| compound | symmetry | system | theory | remark | result | experiment |
|---|---|---|---|---|---|---|
| Pd3B | P6322 | - | r²SCAN | - | volume 13.3 Å^3/atom | Pd3B (Pnma): volume 12.49 Å³/atom (diffraction) |
| Rb2O | - | (10-10) film, about 14 Å thick, with Cs for the outermost Rb | PBEsol | - | electron affinity (EA) 1.62 eV | - |
| Ag3AsCa3Sb2 | P-62m, #189 | - | PET-OMat-S (machine-learned potential) | - | second-order elastic constant C44 30.36 GPa; Poisson's ratio from the Hill-averaged bulk and shear moduli 0.271; longitudinal sound velocity vl (polycrystalline) 3.829 km s⁻¹; vt (polycrystal) 2.147 km s⁻¹; Debye temperature derived from elastic moduli 245.5 K | - |
| PdTiZn2(110) slab | F-43m, #216 | 10.8 Å film | LDA | - | D(E) averaged from about 0.2 eV below to about 0.2 eV above EF 0.672 states/eV per atom | - |
| Al2AsIn3P4 | Imm2, #44 | - | r²SCAN | - | hole effective mass (harmonic mean over directions) 0.255 m_0 | - |
| Nb4Ta2Ti3 | Fmmm, #69 | - | r2SCAN+D3(BJ) | doubtful: the cell and its end members may not have kept one structure | mixing energy relative to Ta5Nb4 and Ti5Nb4 in the Fmmm structure 27.88 meV atom⁻¹ | - |
| GaGeTe3 | P-31m, #162 | - | rVV10 | - | D(E) averaged from about 0.4 eV below to about 0.4 eV above EF 0.417 states/eV per atom; G_VRH 12.06 GPa; VRH Young's modulus 31.47 GPa; second-order elastic constant C11 65.24 GPa; second-order elastic constant C12 27.71 GPa; second-order elastic constant C13 12.17 GPa | - |
| SrHfO3 | Pnma | Bi substituting for Hf, 1 in 8 | HSE06 | - | energy of substitution 9.40 eV | - |
| ClHSZr | R3m, #160 | nanosheet, 1 layer | HSE06+D3 | doubtful | ionization energy 7.34 eV | - |
| As3Be2SbSi2 | C2, #5 | - | PBEsol0 | - | calculated bandgap energy 2.04 eV | - |
| PdSnSr | P-62m, #189 | - | PET-OMAD-S (machine-learned potential) | - | volume 23.6 Å^3/atom | - |
| Rh2Co3 | I4/mmm | - | SevenNet-0 (machine-learned potential) | - | lowest optical-branch frequency at the BZ center (negative for an imaginary mode) 91.12 cm-1 | - |
| Au8AgIn2 | Immm | neutral Ag interstitial, 33-atom cell | r²SCAN | - | largest displacement magnitude among host-lattice atoms 0.196 Å | - |
| chalcopyrite BCuSe2 | I-42d, #122 | S incorporated on the Se sublattice, 1 in 16 | HSE06 | - | energy of substitution -0.37 eV | - |
| Ag2InO4Sc(10-10) slab | P-3m1, #164 | 5.6 Å film | MACE-MPA-0 (machine-learned potential) | - | surface formation energy 0.62 J/m² | - |
| InPd7 | Fm-3m, #225 | Ag incorporated on the In sublattice, 1 in 4 | PBEsol | - | D(E) averaged from about 0.4 eV below to about 0.4 eV above EF 1.220 states/eV per atom | - |